DFT results

trigonal Hf2As2Se (P-3m1) / AM05 / softest optical mode frequency at q = 0 (negative if unstable): 59.11 cm⁻¹
InAl3AsSb3 (Amm2) / LDA (remark: doubtful: the gap is so narrow that the bands may be inverted) / effective mass of electrons: 0.04 m₀
orthorhombic BaSbAs (Cmmm), pressure: 4.5 GPa / WC (remark: doubtful) / DOS within ~0.2 eV of EF: 0.306 states/eV per atom
BaCaPtGa (R3m) / PET-OMAD-S (machine-learned potential) / E_form: -0.6 eV/atom
AuSi (Immm), on the lattice of CuSi / HSE06 / calculated bandgap: 0.0 eV
orthorhombic strontium dioxide (SrO2) (Immm), pressure: 7.5 GPa / HSE06 / first-shell Sr bond distance (max.): 2.511 Å / dilatation ΔV/V: -7.547 %
orthorhombic strontium disulfide (SrS2) (Immm) / HSE06 / calculated lowest direct band-gap energy E_dir: 2.784 eV
trigonal Ru2Al3 (P-3m1) / WC / DOS within ~0.2 eV of EF: 0.376 states/eV per atom
NaLiSrBr4 (Cm), at 1 GPa / HSE06 / mean atomic volume: 30 Å³ per atom
tetragonal AgCu2AuSn2 (I4mm), under +5.4% shear between [110] and [001] / PBEsol / DOS within ~0.2 eV of EF: 0.304 states/eV per atom / energy relative to the unstrained structure: 3.337 meV/atom / σ_shear: 1.043 GPa
tetragonal dizinc stannate (Zn2SnO4) (I-42m) / GAM / average ε∞: 4.015 / long-wavelength index of refraction (isotropic average): 2.004 [observed: Zn2SnO4 (Fd-3m): electronic permittivity 4.13 (film, optical reflectance), refractive index 2]
AlInSbBi (Pmm2) / PBEsol / E_form: 0.0 eV/atom